Computed values

crystal & symmetry & system & functional & remark & volume [Å^3/atom] & measured \\
\hline
Sc₂InAl₃N₆ & Cm, #8 & (001) in-plane biaxial strain of -3% & DFT-r2SCAN & - & 9.9 & - \\
PtCu5 & Pmmm & - & DFT-PBE & - & 12.7 & - \\
tetragonal zircon BiVO₄ & - & pressure: 12 GPa & DFT-PBEsol & - & 13.1 & BiVO4 (I41/amd) at ambient pressure: volume 14.63 Å³/atom (diffraction) \\
CdCo2O3 & C2/m & +1% biaxial strain in the (001) plane & PET-OMat-S (machine-learned potential) & doubtful & 11.2 & - \\
wurtzite ZnS & P6₃mc, #186 & - & PBE+D3 & - & 19.5 & volume 19.81 Å³/atom (diffraction) \\
ZrWN2 & P-6 & -2% biaxial strain in the (0001) plane & DFT-PBE & - & 11.5 & - \\
1T-HfS₂ & - & (0001) in-plane biaxial strain of +1% & PET-OMat-S+D3(BJ) (machine-learned potential) & - & 21.8 & - \\
RbCOF₃ & P2₁/c, #14 & - & SevenNet-l3i5 (machine-learned potential) & - & 16.7 & - \\
Sn₃ZnO₄ & Pmm2, #25 & - & PBE+D3(BJ) & - & 17.4 & - \\
Sc₃In₃AlN₇ & Cm, #8 & (001) in-plane biaxial strain of +3% & DFT-r2SCAN & - & 12.1 & - \\
HfSnSe4 & Cmmm & - & PET-OMAD-S (machine-learned potential) & - & 26.2 & - \\
InAlSb2 & Cm & -0.5% biaxial strain in the (100) plane & DFT-PBE & - & 25.8 & - \\
BaTiO₃ & C222₁, #20 & - & SevenNet-l3i5+D3(BJ) (machine-learned potential) & - & 13.4 & BaTiO3 (R3m): volume 12.85 Å³/atom (diffraction) \\
InGaAl₂O₆ & Cm, #8 & +1.5% uniaxial strain parallel to [001] & PET-OMat-S (machine-learned potential) & doubtful: it relaxed to a cell whose proportions differ from the given one's by over 8% & 10.9 & - \\
WAlN₂ & P3m1, #156 & - & MACE-MPA-0 (machine-learned potential) & - & 11.1 & - \\
RuO2 & P42/mnm & - & DFT-PBEsol & - & 10.2 & volume 10.45 Å³/atom (diffraction) \\
Hf2MoN3 & P-3m1 & -1.2% biaxial strain in the (0001) plane & PET-OMAD-S (machine-learned potential) & - & 10.8 & - \\
Mg₆SSe₅ & R3, #146 & - & optB88-vdW & - & 26.4 & - \\
NbRu & P4/mmm & at 3 GPa & LAK & - & 16.2 & NbRu (P4/mmm) at ambient pressure: volume 15.21 Å³/atom (diffraction) \\
beta-KBiS₂ & - & P2/m-type order, 50% pairs of dissimilar atoms & DFT-PBEsol & - & 26.6 & KBiS2 (R-3m): volume 27.18 Å³/atom (293 K, diffraction) \\
Mg₂CdZnO₄ & P4/mmm, #123 & - & DFT (LDA) & - & 10.3 & - \\
VW2Si6 & C2/m & - & DFT-PBEsol & - & 13.1 & - \\
ordered Ti₀.₅Zr₀.₅N & P4/mmm, #123 & - & PET-MAD-S 1.6 (machine-learned potential) & - & 11.0 & - \\
ScAgSTe & Pmm2, #25 & - & PET-OMat-S+D3(BJ) (machine-learned potential) & - & 22.2 & - \\